compound; space group; system; functional; remark; result; experiment
tantala (Ta2O5); Pmmn; (010)-oriented surface, slab thickness = 13.0 Å; DFT (PBE); -; IP 5.56 eV; -
CdZnO2(11-20) surface; P3m1; slab thickness = 8.4 Å; DFT (PBEsol); -; calculated VBM–CBM gap 0.75 eV; -
germanium (Ge); P4_32_12; (001)-oriented surface, 5.3 Å layer with hydrogen surface passivation; DFT (PBE); -; electron affinity χ 3.44 eV; -
orthorhombic zinc germanium nitride(100) surface; Pna2_1; slab thickness = 10.9 Å; DFT (PBEsol); -; surface energy 1.76 J m⁻²; -
InGa5Te6; Cm; nanosheet, 1L; r²SCAN+D4; -; calculated VBM–CBM gap 1.65 eV; -
CdI2-type magnesium iodide; P-3m1; nanosheet, 1L; LDA+SOC; -; calculated VBM–CBM gap 3.12 eV; -
TiZrN2; P4/mmm; neutral N vacancy (V_N) (next to 2 Ti and 4 Zr), 32 atoms/cell; DFT (PBEsol); -; density of electronic states g(E) within roughly 0.4 eV on either side of the Fermi level 0.426 states/eV per atom; -
ceria (CeO2); Fm-3m; neutral Ce vacancy, 24-atom cell, Ce-rich; DFT (PBE); -; energy of formation 16.55 eV; -
L12 MnNi3; Pm-3m; Co on the Mn site (Co_Mn), 1 in every 8 substituted; DFT (PBEsol); -; "net μ_spin per cell 39.68 Bohr magnetons; largest on-site spin moment 3.311 Bohr magnetons"; -
Sn4S5Se3; -; sheet; rSCAN; doubtful; IP 6.46 eV; -
L11 NiCu(11-20) surface; R-3m; slab thickness = 3.7 Å; DFT-LDA; -; density of electronic states g(E) within roughly 0.2 eV on either side of the Fermi level 1.644 states/eV per atom; -
PdAu; R-3m; (10-10) surface, 6.5 Å film; DFT (PBE); -; density of electronic states g(E) within roughly 0.2 eV on either side of the Fermi level 0.967 states/eV per atom; -
PtPdSe4(010) surface; P2_1/c; slab thickness = 5.9 Å; DFT (PBEsol); -; electron affinity χ 4.24 eV; -
BaMg2N2; P2/m; -; PET-OMAD-S (machine-learned potential); -; "G_Hill 41.71 GPa; modulus of elasticity (Hill average) 102.8 GPa; Poisson's ratio (Hill) 0.232; aggregate compressional wave velocity VP 5.504 km/s; transverse wave speed cT in a polycrystalline solid 3.250 km/s; Debye temperature (elastic) 409.1 K"; -
InGaPAs(11-20) surface; R3m; slab thickness = 4.1 Å; DFT-LDA; -; IP 5.43 eV; -
periclase (magnesia); -; P on the O site (P_O), 1 in every 16 substituted; SevenNet-0 (machine-learned potential); -; energy of substitution 8.20 eV; -
zinc blende ZnS; F-43m; -; PET-OMat-S+D3(BJ) (machine-learned potential); -; atomic volume 19.5 Å³ per atom; volume 19.09 Å³/atom (diffraction)
rock-salt lead(II) telluride; -; -; DFT (PBEsol); -; atomic volume 33.3 Å³ per atom; volume 33.90 Å³/atom (diffraction)
Ge3N4; P31c; neutral N vacancy (site 4 of 4), 28-atom cell, Ge-rich; SevenNet-l3i5+D3(BJ) (machine-learned potential); -; energy of formation 1.61 eV; -
SrCa3Zn2N4; Amm2; -; DFT (PBEsol); -; "G_Hill 43.58 GPa; modulus of elasticity (Hill average) 111.2 GPa; ω_max(Γ) of the simulation cell 687.3 cm-1; mixing enthalpy with respect to I4/mmm Ca2ZnN2 and I4/mmm Sr2ZnN2 23.22 meV/atom; Poisson's ratio (Hill) 0.276; aggregate compressional wave velocity VP 5.954 km/s"; -
SnSi5; P3m1; Co substituting for Si (site 3 of 5), 1 in 20; DFT (PBEsol); doubtful; "net μ_spin per cell 0.332 Bohr magnetons; largest on-site spin moment 0.266 Bohr magnetons"; -
Ta3Nb3C5N; Pm; -; DFT (PBE); -; atomic volume 12.0 Å³ per atom; -
C54 TiGe2; Fddd; (001) surface, 4.4 Å film; DFT (PBEsol); -; density of electronic states g(E) within roughly 0.2 eV on either side of the Fermi level 0.690 states/eV per atom; -
Hf3CN2(010) surface; Immm; slab thickness = 9.1 Å; DFT (PBEsol); -; density of electronic states g(E) within roughly 0.2 eV on either side of the Fermi level 0.213 states/eV per atom; -